Calculated properties

## YAuGe (space group P63mc)
MS2 results
lattice constant a: 4.407 Å
lattice constant c: 7.293 Å
measured: a = 4.406, c = 7.301 Å (single crystal, 295 K, single-crystal X-ray diffraction)

## Tl4PbTe3 (space group I4/mcm)
GGA-PBEsol results
volume: 31 Å³ per atom
measured: volume 31.96 Å³/atom (diffraction)

## neodymium tetraboride (space group P4/mbm, tetragonal)
r²SCAN results
lattice constant c: 4.118 Å
measured: a = 7.219, c = 4.102 Å (tetragonal)

## CsCl-type cesium bromide (space group Pm3̄m, cubic), based on the r²SCAN-rVV10 crystal structure
CAM-B3LYP results
calculated least direct gap: 8.64 eV
measured: band gap 7.3 eV

## B3 beryllium selenide
PBE0 results
calculated least direct gap: 6.11 eV
measured: smallest direct gap 5.5 eV (zincblende, direct gap at zone centre)

## HgCl (space group I4/mmm), on the r2SCAN+rVV10 structure
G0W0 from r2SCAN, plus r2SCAN's shift by spin-orbit coupling results
calculated least direct gap: 4.57 eV

## AlB2-type TiB2 (space group P6/mmm)
AM05 results
isotropic shear modulus: 273 GPa
isotropic Young's modulus: 612 GPa
isotropic Poisson's ratio: 0.120
elastic constant C11: 682 GPa
elastic constant C12: 71.4 GPa
elastic constant C13: 114 GPa
measured: shear modulus 263 GPa (isotropic average), Young's modulus 560 GPa (ceramic, >95% dense), Poisson's ratio 0.11 (polycrystal), C11 690 GPa (single crystal), C12 49 GPa (by resonant ultrasound spectroscopy, on a single crystal), C13 101 GPa (hexagonal)

## beta-manganese sulfide
B3LYP results
formation energy: -1.3 eV per atom
measured: formation enthalpy -47.6 kcal/mol (β, sphalerite, 298 K)

## beryllium (space group P6₃/mmc, hexagonal)
r2SCANh results
remark: the same as without the splitting, since it has no polar mode
highest phonon at Γ with LO-TO splitting: 720 cm⁻¹

## double perovskite tricalcium tungstate
HSE06 results
formation energy: -2.8 eV per atom
measured: formation enthalpy -2933 kJ/mol (298 K)

## half-Heusler titanium cobalt antimonide (space group F4̄3m, cubic)
B3LYP results
calculated least direct gap: 2.74 eV

## pyrite-type RhSe2 (space group Pa-3)
rVV10 results
magnetic moment: 0.0 μB per atom

## niobium iron antimonide (space group F4̄3m, cubic)
AM05 results
bulk modulus: 184 GPa

## CuP2 (space group P21/c)
r2SCAN0 results
formation energy: -0.2 eV per atom
measured: formation enthalpy -121 kJ/mol (298.15 K)

## double perovskite Cs2NaFeCl6 (space group Fm-3m)
GGA-PBE results
formation energy: -1.5 eV per atom

## pyrite FeS2 (space group Pa-3)
HSE06 results
isotropic shear modulus: 139 GPa
isotropic Young's modulus: 310 GPa
isotropic Poisson's ratio: 0.111
elastic constant C11: 368 GPa
elastic constant C12: 15.0 GPa
elastic constant C13: 15.0 GPa
measured: shear modulus 125.7 GPa (pyrite, 298 K, Voigt-Reuss-Hill average), Young's modulus 299.9 GPa (pyrite), Poisson's ratio 0.16 (pyrite), C11 361 GPa (pyrite, single crystal, 298 K), C12 32 GPa (single crystal, x-ray thermal diffuse scattering)

## hcp gadolinium (space group P6₃/mmc, hexagonal)
PBEsol, at 300 K with vibrations, on the crystal relaxed again in that results
volume: 32 Å³ per atom
measured: volume 33.10 Å³/atom (diffraction)

## rock salt ytterbium monoselenide (space group Fm3̄m, cubic)
HSE06 results
formation energy: -2.2 eV per atom
measured: formation enthalpy -443.9 kJ/mol (298 K)

## uranium diboride (space group P6/mmm, hexagonal)
revPBE results
lattice constant a: 3.100 Å
lattice constant c: 4.029 Å
measured: a = 3.131, c = 3.987 Å (AlB2 type)

## tetraberyllium boride (space group P4/nmm, tetragonal)
revTPSS results
bulk modulus: 140 GPa
measured: bulk modulus 132 GPa (ceramic, contains BeO and BeB2 impurities, some porosity)

## YCu2 (space group Imma)
RPBE results
isotropic shear modulus: 19.9 GPa
isotropic Young's modulus: 54.6 GPa
isotropic Poisson's ratio: 0.374
elastic constant C11: 116 GPa
elastic constant C12: 50.6 GPa
elastic constant C13: 77.6 GPa

## sodium beta-alumina (NaAl₁₁O₁₇)
RPBE results
isotropic shear modulus: 67.2 GPa
isotropic Young's modulus: 174 GPa
isotropic Poisson's ratio: 0.297
elastic constant C11: 298 GPa
elastic constant C12: 119 GPa
elastic constant C13: 58.7 GPa
measured: Young's modulus 210 GPa (β-Al2O3), Poisson's ratio 0.25 (beta alumina, ceramic, nominal composition), C11 351 GPa (beta alumina, single crystal, optical interferometry), C12 143 GPa (beta alumina, single crystal, inelastic neutron scattering)

## BaCuSeF (space group P4/nmm, tetragonal)
vdW-DF3-opt2 results
lattice constant a: 4.216 Å
lattice constant c: 9.054 Å
measured: a = 4.239, c = 9.122 Å

## tetragonal CsPb₂Br₅
rev-vdW-DF2 results
bulk modulus: 18 GPa
measured: bulk modulus 11.5 GPa (tetragonal layered, high-pressure diffraction)